DFT results

| crystal | space group | system | functional | remark | result | observed |
|---|---|---|---|---|---|---|
| tetragonal antiperovskite Li2HOCl | - | - | r2SCAN+D3(BJ) | - | cell volume per atom 11.1 Å³ per atom | - |
| TiCrC | #160 | (11-20) slab, film thickness 10.3 Å | MACE-MPA-0 (machine-learned potential) | - | surface energy σ 2.61 J/m² | - |
| LiVF6 | #12 | (100) slab, film thickness 11.3 Å | r²SCAN | - | surface energy σ 0.13 J/m² | - |
| tetragonal spinel ZnV2O4 | - | - | GGA-PBEsol | - | electronic DOS in a window of about ±0.4 eV centered on the Fermi energy 0.613 states/eV per atom; maximum spin magnetic moment on a single atom 1.342 Bohr magnetons | ordered moment = 0.65 μB (for V, 1.8 K, neutron powder diffraction) |
| Sb6STe8 | #8 | two-dimensional (2D) nanosheet, 2 monolayers | rVV10 | - | calculated band gap 0.36 eV | - |
| V2MoO6 | #136 | (001) slab, film thickness 8.2 Å | HSE | doubtful: it includes the strain energy of another functional's geometry | surface energy σ 0.97 J/m² | - |
| scheelite-type hafnium germanate | - | Ba-for-Hf substitution, substitution level 1/4 | GGA-PBEsol | - | calculated largest gap near EF 3.442 eV; calculated energy gap between occupied and unoccupied states 0.000 eV | - |
| CaZnSn | F-43m | Cd substituting for Sn, 1 in 8 | vdW-DF2 | doubtful: it includes the strain energy of another functional's geometry | substitution energy E_sub 0.51 eV | - |